evGW@r2SCAN predicts that CdZnS2 [Pmc21] has a computed band-gap energy of 3.1 eV. HSE06 gives MgZn₄Te₅ [I4̄m2, No. 119] (remark: doubtful: it includes the strain energy of another functional's geometry) a formation energy from the elements of -0.7 eV/atom. optB88-vdW predicts that La2S2Te [Immm] (remark: doubtful: it includes the strain energy of another functional's geometry) has a formation energy from the elements of -2.1 eV/atom. HSE06 gives CaYPdAg [F-43m] a computed band-gap energy of 0.0 eV. r2SCAN predicts that Ga₇P₃AsSb₃ [R3m, No. 160] has a formation energy from the elements of -0.3 eV/atom. SevenNet-l3i5+D3(BJ) (machine-learned potential) predicts that ZnAlCl₄ [P1̄, No. 2] has a shear modulus (VRH average) of 5.68 GPa, a VRH Young's modulus of 14.50 GPa, a maximum zone-centre phonon frequency ω_max of the modelled cell of 514.7 cm-1 and a Poisson's ratio (Voigt–Reuss–Hill average) of 0.276. PBEsol gives AgCuZnGeTe₄ [I4̄, No. 82] a mean atomic volume of 28 Å³ per atom. PET-OMat-S (machine-learned potential) predicts that V₂CuC [R3̄m, No. 166] has a bulk modulus of 158 GPa. HSE06 predicts that CaRh2GaSi [I4mm] (at 10 GPa) has a DOS within ~0.2 eV of EF of 0.319 states/eV per atom. GAM gives Cs₂AgTlCl₄F₂ [I4/mmm, No. 139] (remark: doubtful) a mh* (harmonic average over directions) of 0.811 m₀. HSE06 predicts that MgNb₂Ni₃ [P4/mmm, No. 123] has a computed band-gap energy of 0.0 eV. AM05 gives delafossite CuAlO₂ [R3̄m, No. 166] (+1.6% axial strain in the [112̄0] direction) a mean atomic volume of 10 Å³ per atom. Experiment gives unstrained CuAlO2 (R-3m) a volume of 10.04 Å³/atom (diffraction). r2SCAN+D3(BJ) gives MgIn₂HfO₆ [R3, No. 146] an orientationally averaged electronic relative permittivity εr,∞ of 4.052, a direction-averaged n(0) of 2.013 and a refractive index difference ne − no of -0.061. LDA predicts that PtAs₂ [C2/c, No. 15] has a bulk modulus of 111 GPa. When PtAs2 (cubic pyrite, Pa-3) is measured, the bulk modulus is 224 GPa (powder, synchrotron X-ray diffraction in diamond anvil cell). PET-OMat-S (machine-learned potential) gives LaCoP [I4₁md, No. 109] (under biaxial strain of +1.6% in the (001) plane) a strain-induced change in total energy of 4.555 meV/atom and a direction-averaged in-plane stress σip (positive for tension) of 2.334 GPa. HSE06 predicts that ZrPtO₄ [I4₁md, No. 109] has a computed band-gap energy of 2.7 eV. PBEsol gives AgSc₃As₂Se₂ [P4̄m2, No. 115] (lattice parameters set to AgAl₃As₂Se₂ values) (remark: doubtful) an orientationally averaged electronic relative permittivity εr,∞ of 9.094 and a direction-averaged n(0) of 3.016. HSE06 predicts that MgAg2GeS4 [P-42m] (on the lattice of MgAg2SnS4) has a computed band-gap energy of 1.7 eV. SCAN predicts that Mo₂W₃N₅ [P6̄m2, No. 187] has a DOS within ~0.2 eV of EF of 0.556 states/eV per atom. HSE06 predicts that MgBeCd₄Se₂Te₄ [C2, No. 5] (-1% axial strain in the [010] direction) has a computed direct band gap of 1.795 eV. r2SCAN+D3(BJ) predicts that InGaI₆ [C2, No. 5] (lattice parameters set to InGaAt₆ values) has a lowest zone-centre optic mode frequency (negative when imaginary) of 40.70 cm-1. PBEsol on HSE06 bands+SOC predicts that HP3-SiS₂ has an in-plane (ab) hole mobility at room temperature of 23.24 cm² V⁻¹ s⁻¹, a hole drift mobility μp (∥ c, T = 300 K) of 22.97 cm² V⁻¹ s⁻¹, a hole mobility parallel to the applied stress at room temperature of 23.24 cm² V⁻¹ s⁻¹ and an average μh normal to the stress axis at room temperature of 23.10 cm² V⁻¹ s⁻¹. r2SCAN gives RbB₃S₅ [P1, No. 1] an ε(0) of 6. MACE-MPA-0 (machine-learned potential) gives In₅P₂As₃ [Cm, No. 8] (under 6 GPa) a mean atomic volume of 26 Å³ per atom.